Simulation summary

Within WC, the (100) face of tetragonal ordered PbS<sub>0.5</sub>Se<sub>0.5</sub> [P4/nmm] (8.6 Å film) is found to have a computed smallest valence-to-conduction band gap at the same k-point of 1.148 eV. In the lab, bulk PbS0.5Se0.5 (alloy, Fm-3m) shows a band gap of 0.33 eV (300 K). Within hybrid DFT (HSE06), the (11-20) face of trigonal ScCu<sub>2</sub>InO<sub>4</sub> [P-3m1] (8.1 Å film) is found to have a computed smallest valence-to-conduction band gap at the same k-point of 1.761 eV.